Simulation summary

When MoP (P-6m2) at ambient pressure is measured, the highest zone-centre phonon is 409 cm⁻¹ (single crystal, Raman at room temperature).
Task: estimate the PBEsol result for WC-type molybdenum monophosphide (at 6 GPa) (remark: without LO-TO splitting).
Answer: highest zone-center phonon 430 cm⁻¹

Task: estimate the SevenNet-0 (machine-learned potential) result for sphalerite zinc monoselenide (-1.6% biaxial strain in the (001) plane).
Answer: energy relative to the unstrained cell 2.322 meV/atom and mean in-plane stress, positive in tension -0.993 GPa